Cd3Zn2Se2Te3 (Imm2) (-2% biaxial strain in the (010) plane) was studied in PET-OMat-S (machine-learned potential), where its cell volume per atom equals 30.1 Å3/atom.

Within LDA, Hf2VW (Fm-3m) (remark: doubtful) is found to have a cell volume per atom of 17.2 Å3/atom.

Cu2ZnSnSeS3 (Cm) was studied in r2SCAN, where its cell volume per atom equals 20.6 Å3/atom.

TiNbSnC (P63mc) was studied in HSE06, where its cell volume per atom equals 15.0 Å3/atom.

Within r2SCAN, wurtzite zinc telluride (P63mc) (+3% biaxial strain in the (11-20) plane) is found to have a cell volume per atom of 29.8 Å3/atom. When unstrained ZnTe (P63mc) is measured, the volume is 27.59 Å³/atom (diffraction).

TaSn3S5Te2Se (Pm) was studied in r2SCAN+rVV10, where its cell volume per atom equals 25.9 Å3/atom.

K2Li2TiS4 (C222) was studied in PBEsol, where its cell volume per atom equals 23.4 Å3/atom.

La2Ru3Pt (R-3m) was studied in SevenNet-0 (machine-learned potential), where its cell volume per atom equals 19.4 Å3/atom.

Within PBEsol, AgBi3O6 (P2/m) is found to have a cell volume per atom of 15.1 Å3/atom.

Sr2SSe (P4/mmm) was studied in SCAN, where its cell volume per atom equals 29.1 Å3/atom.

Within EAM (force field), Pt7Mg (Fm-3m) is found to have a cell volume per atom of 15.3 Å3/atom.

cubic Laves phase NbCr2 was studied in AM05, where its cell volume per atom equals 13.4 Å3/atom. Experimentally, it has a volume of 14.13 Å³/atom (diffraction).